DFT results

At the PBEsol level, orthorhombic CoPtZnO4 (Imma) shows a magnetization M of 0.41 μB per atom.

According to SOGGA, orthorhombic Fe5Co2Ni (Cmm2) (uniaxial [100] strain of +1%) has a magnetization M of 2.01 μB per atom.

In the lab, unstrained Cu2MnGeS4 (Pmn21) shows an ordered moment of 4.3 μB (for Mn, neutron diffraction). According to HSE06, tetragonal Cu2MnGeS4 (I-42m) (+2% isotropic strain within the (001) plane) has a highest spin magnetic moment among all atomic sites of 4.464 μB.

According to PBEsol, Au2CuSn4 (C2/m) (+3% biaxial strain in the (010) plane) (remark: doubtful) has a strain energy of 10.54 meV/atom.

At the rev-vdW-DF2 level, Sn2NbSe2Te4 (P3m1) shows a formation energy from the elements of -0.25 eV per atom.

According to r²SCAN, GeAl2S4 (C2/m) has a harmonic average of the effective mass of holes over crystal directions of 0.252 m_0.

According to r²SCAN, hexagonal CsTaCl3 (P63/mmc) has a formation energy from the elements of -1.44 eV per atom.

According to LDA, Sr2BiSbO6 (C2/m) (remark: doubtful: it includes the strain energy of another functional's geometry) has a formation energy from the elements of -2.37 eV per atom.

At the SCAN level, tetragonal HfNbV2N4 (P4/mmm) shows a magnetization M of 0.51 μB per atom.

At the AM05 level, Zr2SiC (P63/mmc) (+1% biaxial strain in the (0001) plane, other dimensions held) shows a calculated band gap of 0.00 eV.

According to SevenNet-0 (machine-learned potential), CsCN5O2 (Cc) has a lowest ω_opt(Γ) (< 0 if imaginary) of 35.88 cm-1.

At the HISS level, orthorhombic FeCo2B4 (Immm) shows a calculated band gap of 0.00 eV.

According to r2SCAN+SOC, PuPt3 (Pm-3m) (remark: doubtful) has an average DOS within approximately ±0.2 eV of the Fermi level of 0.890 states/eV per atom and a highest spin magnetic moment among all atomic sites of 4.296 μB.

At the vdW-DF2 level, tetragonal Cr2Pt9Cu (I4/mmm) (I4/mmm ordering, 67% unlike pairs) shows a magnetization M of 0.36 μB per atom.

At the r²SCAN level, tetragonal MnPd4In5 (P4/mmm) shows an average DOS within approximately ±0.2 eV of the Fermi level of 0.327 states/eV per atom, a degree of spin polarisation around E_F of -10.94 % and a highest spin magnetic moment among all atomic sites of 3.667 μB.

At the r²SCAN level, monoclinic Ba2SiOSe3 (P21/m) shows a volume of 30.6 Å³ per atom.

At the HSE06 level, orthorhombic Rb2CuAgHfTe4 (C222) shows a volume of 34.3 Å³ per atom.

At the MACE-MPA-0 (machine-learned potential) level, hexagonal LaIn2 (P6/mmm) shows a volume of 28.5 Å³ per atom.

At the r²SCAN level, tetragonal ZrTi2W (P4/mmm) (remark: doubtful: two programs disagree under PBEsol) shows a refractive index n (λ = 589 nm) of 3.087.

In the lab, Cd (P63/mmc) at ambient pressure shows a volume of 21.59 Å³/atom (diffraction). According to optB88-vdW, hcp Cd (under 4.5 GPa) (remark: doubtful: the k-mesh, or the interpolation on it, may be too coarse) has a volume of 20.6 Å³ per atom.

According to r²SCAN, tetragonal Sr2CoPd3Ga4 (P-4m2) has a formation energy from the elements of -0.61 eV per atom.

At the HSE06 level, trigonal Cd4HgZnTe6 (P3m1) (uniaxial [0001] strain of +2%) shows a calculated E_g^dir of 0.993 eV, a strain energy of 2.460 meV/atom and a uniaxial tensile stress (negative in compression) of 1.209 GPa.

According to PBEsol, tetragonal PbGeAs2 (I-42d) (in the CdGeAs2 lattice) has a ⟨d_NN⟩ of 2.450 Å and a ⟨d⟩ from the Pb site to its 4 NNs of 2.753 Å.

According to vdW-DF2, orthorhombic TiNbRu3Al3 (Pmm2) has a calculated band gap of 0.00 eV.

According to SOGGA11, Ca6SnSiO2 (P4/mmm) has an elastic modulus C13 of 21.06 GPa, an elastic modulus C33 of 96.78 GPa, an elastic modulus C44 of 46.40 GPa, a Poisson's ratio ν_H in the Hill approximation of 0.158, a longitudinal sound speed in the polycrystalline material of 5.828 km s⁻¹ and a transverse elastic wave velocity in the polycrystal of 3.714 km s⁻¹.

According to PBEsol, Ga2Al4P3As3 (Pm) (-1.5% biaxial strain in the (001) plane) has an electron band mass of 0.32 m_0.

According to rev-vdW-DF2, 4Hc-TaSe2 (under +4.5% shear between [11-20] and [0001]) has an average DOS within approximately ±0.4 eV of the Fermi level of 0.677 states/eV per atom, a strain energy of 1.761 meV/atom and a shearing stress of 0.530 GPa.

According to LDA, PtCoNi4 (Pmmm) has a magnetization M of 0.75 μB per atom.

According to r2SCAN-L, HfNbCS (P-3m1) has an average DOS within approximately ±0.4 eV of the Fermi level of 0.331 states/eV per atom.

At the RPA@r2SCAN level, tetragonal ScNbRuIn (P4mm) shows a formation energy from the elements of -0.34 eV per atom.

At the PBEsol level, cubic MoGa6 (Fm-3m) (remark: doubtful) shows a volume of 16.7 Å³ per atom.

According to PBEsol, tetragonal Mo5Ge3 (I4/mcm) has a volume of 14.8 Å³ per atom.